First-principles data

According to PET-MAD-S 1.6 (machine-learned potential), Ge3Si7 (R3m) has a frequency of the lowest Γ-point optical mode (negative values denote imaginary frequencies) of 60.87 cm⁻¹.
According to PBEsol, In4P2AsSb (P-4m2) (+1.5% biaxial strain in the (001) plane) has a frequency of the lowest Γ-point optical mode (negative values denote imaginary frequencies) of 37.11 cm⁻¹.
At the PET-OMAD-S+D3(BJ) (machine-learned potential) level, Ga4TeSeS2 (P3m1) shows a frequency of the lowest Γ-point optical mode (negative values denote imaginary frequencies) of 16.66 cm⁻¹.
At the PET-OMat-S (machine-learned potential) level, Zr4Co4Sb3P (P-43m) shows a frequency of the lowest Γ-point optical mode (negative values denote imaginary frequencies) of 97.44 cm⁻¹.
According to LDA, AlBP2 (P3m1) has a frequency of the lowest Γ-point optical mode (negative values denote imaginary frequencies) of 127.6 cm⁻¹.
At the PBEsol level, Ti12Zn2TlSn (P-6m2) shows a frequency of the lowest Γ-point optical mode (negative values denote imaginary frequencies) of 79.53 cm⁻¹.
At the Tersoff (force field) level, SiGe7 (Pmm2) shows a frequency of the lowest Γ-point optical mode (negative values denote imaginary frequencies) of 109.7 cm⁻¹.
According to SevenNet-l3i5+D3(BJ) (machine-learned potential), mercury(II) sulfide (P6_3mc) has a frequency of the lowest Γ-point optical mode (negative values denote imaginary frequencies) of 15.16 cm⁻¹.
According to PBE, strontium titanium trioxide (Amm2) (+2% biaxial strain in the (010) plane) has a frequency of the lowest Γ-point optical mode (negative values denote imaginary frequencies) of -151.6 cm⁻¹, a direction-averaged optical dielectric constant of 5.717 and a n_avg (long-wavelength limit, mean over directions) of 2.391. Experimentally, unstrained SrTiO3 (Pm-3m) has a refractive index of 2.41 (visible light). Experimentally, unstrained SrTiO3 (perovskite, Pm-3m) has an electronic permittivity of 5.2.
At the MACE-MPA-0 (machine-learned potential) level, Hf3Zr4Pb (Pmm2) shows a frequency of the lowest Γ-point optical mode (negative values denote imaginary frequencies) of 43.22 cm⁻¹.
At the MACE-MPA-0 (machine-learned potential) level, Na2MgGeO4 (Pmm2) shows a frequency of the lowest Γ-point optical mode (negative values denote imaginary frequencies) of -287.2 cm⁻¹.
According to PBE, HfZr3S8 (P-4m2) has a frequency of the lowest Γ-point optical mode (negative values denote imaginary frequencies) of -69.75 cm⁻¹.
According to PET-OMAD-S (machine-learned potential), InBP2 (P-4m2) has a frequency of the lowest Γ-point optical mode (negative values denote imaginary frequencies) of 129.6 cm⁻¹.
According to PBEsol, In3GaSe4 (Cmmm) (on the lattice of In3GaTe4) has a frequency of the lowest Γ-point optical mode (negative values denote imaginary frequencies) of -68.81 cm⁻¹.
According to PBEsol, MoAg (P4/mmm) has a frequency of the lowest Γ-point optical mode (negative values denote imaginary frequencies) of 129.5 cm⁻¹.
According to PET-OMAD-S (machine-learned potential), hcp copper (-2% biaxial strain in the (0001) plane) has a frequency of the lowest Γ-point optical mode (negative values denote imaginary frequencies) of 97.86 cm⁻¹.
According to LDA, α-quartz germanium(IV) oxide (P3_221) has a frequency of the lowest Γ-point optical mode (negative values denote imaginary frequencies) of 121.1 cm⁻¹, a direction-averaged optical dielectric constant of 3.240, a n_avg (long-wavelength limit, mean over directions) of 1.800 and an optical birefringence (extraordinary minus ordinary) of 0.035. Experimentally, it has a refractive index of 1.708 (crystalline, 4-coordinated Ge, at 589 nm, mean over crystal directions if anisotropic) and a size of the birefringence of 0.04 (hexagonal). Experimentally, GeO2 (P42/mnm) has an electronic permittivity of 4.4 (along c).
At the PET-OMat-S (machine-learned potential) level, Al3P2As (Imm2) shows a frequency of the lowest Γ-point optical mode (negative values denote imaginary frequencies) of 109.0 cm⁻¹.
At the PET-OMat-S (machine-learned potential) level, rock-salt lanthanum monoantimonide (Fm-3m) (+2% biaxial strain in the (001) plane) shows a frequency of the lowest Γ-point optical mode (negative values denote imaginary frequencies) of 90.40 cm⁻¹.
At the PBEsol level, CsCl-type ruthenium monoaluminide (+0.75% biaxial strain in the (111) plane) shows a frequency of the lowest Γ-point optical mode (negative values denote imaginary frequencies) of 310.9 cm⁻¹.
At the SevenNet-0 (machine-learned potential) level, CdHgSeTe (P3m1) shows a frequency of the lowest Γ-point optical mode (negative values denote imaginary frequencies) of 23.96 cm⁻¹.
At the PET-OMat-S (machine-learned potential) level, Co2PI (P-6m2) shows a frequency of the lowest Γ-point optical mode (negative values denote imaginary frequencies) of 67.45 cm⁻¹.
According to PBE+D3(BJ), AlB2N2P (Cm) (-1.5% uniaxial strain along [001], other dimensions held) has a frequency of the lowest Γ-point optical mode (negative values denote imaginary frequencies) of 170.9 cm⁻¹, a direction-averaged optical dielectric constant of 5.933 and a n_avg (long-wavelength limit, mean over directions) of 2.436.
At the PET-OMAD-S (machine-learned potential) level, hcp metallic silver (P6_3/mmc) (-3.6% biaxial strain in the (0001) plane) shows a frequency of the lowest Γ-point optical mode (negative values denote imaginary frequencies) of 62.95 cm⁻¹.